crystal, space group, case, method, remark, result, experiment
WPt9In2, P4/mmm, "neutral Pt-on-In antisite, 24-atom cell, from the pure elements", DFT (PBEsol), -, energy of formation 1.66 eV, -
PtSe₂Br₂, -, two-dimensional (2D) nanosheet, HISS, -, computed widest band gap in the vicinity of the Fermi level 1.577 eV; computed energy of the lowest unoccupied state relative to the highest occupied state 1.577 eV, -
tetragonal CaIn₂Ir₄Sn₄, "I-42m, no. 121", -, SevenNet-l3i5 (machine-learned potential), -, softest optical mode frequency at q = 0 (negative if unstable) 52.96 1/cm, -
(100)-oriented monoclinic Mg₂Au₂Ag₃ surface, "C2/m, no. 12", slab thickness = 13.2 Å, DFT (PBEsol), -, density of states N(E) averaged over approximately E_F ± 0.2 eV 0.273 states/eV per atom, -
monoclinic Mg₂CdSe₃, "Cc, no. 9", "substitutional phosphorus impurity at the selenium site (PSe) (site 2 of 3), substitution level 1/18", MACE-MPA-0 (machine-learned potential), -, substitution energy 1.72 eV, -
monoclinic Al₅P₂AsSb₂, "Cm, no. 8", "neutral phosphorus-site vacancy (VP) (site 1 of 2), 30-atom host supercell, chemical potentials taken from the elemental phases", PET-OMat-S (machine-learned potential), -, energy of formation 3.47 eV, -
InGa2BAs4, Cm, "(010) surface, 3.9 Å film", HSE06 hybrid DFT, -, electron affinity (EA) 3.66 eV, -
hexagonal V₂AlN, "P6₃/mmc, no. 194", "neutral aluminum-site vacancy (v_Al), 32-atom host supercell, chemical potentials taken from the elemental phases", HSE06 hybrid DFT, doubtful: it includes the strain energy of another functional's geometry, energy of formation 2.54 eV, -
(101)-oriented alpha″-Fe₈N surface, -, slab thickness = 12.4 Å, DFT (PBEsol), -, mean nearest-neighbor separation 1.996 angstrom; film thickness measured between the outermost atomic centers 10.82 angstrom; shortest interatomic distance 1.801 angstrom, -
orthorhombic CuAsTe₃, "Cmc2₁, no. 36", -, DFT (PBEsol), -, computed electronic band gap 0.00 eV, -
trigonal Li₂TeCl₆, "P-31m, no. 162", "two-dimensional (2D) nanosheet, N = 3 layers", HISS+SOC, -, electron affinity (EA) 4.31 eV, -
orthorhombic CaAg₄P₂, "Cmmm, no. 65", "substitutional silicon impurity at the phosphorus site (SiP), 12.5% Si substitution", HSE06 hybrid DFT, -, density of states N(E) averaged over approximately E_F ± 0.4 eV 0.193 states/eV per atom, -
rhombohedral Na₃HgF₆, "R3, no. 146", "neutral sodium-site vacancy (VNa) (site 2 of 3), 30 atoms per supercell", r²SCAN+D4, "doubtful: the average over energy may be far from the value at the Fermi level itself, and can even change the other way", density of states N(E) averaged over approximately E_F ± 0.4 eV 0.571 states/eV per atom, -
Au8In3, C2/m, -, r²SCAN-L, -, density of states N(E) averaged over approximately E_F ± 0.4 eV 0.274 states/eV per atom, -
Fe5Pd, P2/m, -, HSE06 hybrid DFT, -, volume per atom 13.0 Å³ per atom, -
Y2Pt6Si, C2/m, "(100) surface, 9.3 Å film", DFT (PBEsol), -, specific surface energy 1.80 J/m², -
tetragonal Ca₂NiN₂, "I4/mmm, no. 139", -, r2SCAN meta-GGA, -, cell parameter a 3.558 angstrom; unit-cell parameter c 12.07 angstrom, "a = 3.572, c = 12.194 Å (297 K, diffraction)"
monoclinic TaRu₅, "C2/c, no. 15", "neutral ruthenium on the tantalum site (RuTa), Ru-rich case, periodic cell with 36 atoms", WC, doubtful: it includes the strain energy of another functional's geometry, energy of formation 0.45 eV, -
rhombohedral CaCuF₆, "R-3, no. 148", "neutral hydrogen in an interstitial position (Hᵢ), 32 atoms per supercell", DFT (PBEsol), -, density of states N(E) averaged over approximately E_F ± 0.4 eV 0.283 states/eV per atom; electron spin polarization in an energy window around E_F 77.22 %; total spin magnetic moment of the cell 5 μ_B; max. atomic spin moment m_s 0.666 μ_B, -
monoclinic Sn₃GeSi₂, "Cm, no. 8", -, r2SCAN meta-GGA, -, density of states N(E) averaged over approximately E_F ± 0.4 eV 0.057 states/eV per atom, -
monoclinic chromium thiophosphate, "C2/m, no. 12", "two-dimensional (2D) nanosheet, 1-layer", rev-vdW-DF2, -, electron affinity (EA) 5.18 eV, -
Sc3Zn2In, P4/mmm, "Nb substituting for Sc (8-fold site), 1 in 12", HSE06 hybrid DFT, -, substitution energy 1.08 eV, -
(001)-oriented monoclinic RhNbO₄ surface, "P2/c, no. 13", slab thickness = 12.8 Å, DFT (PBEsol), -, electron affinity (EA) 5.64 eV, -
(100)-oriented tetragonal Nb₂Ir₂In surface, "P4/mbm, no. 127", slab thickness = 7.7 Å, BEEF-vdW, -, density of states N(E) averaged over approximately E_F ± 0.2 eV 0.949 states/eV per atom, -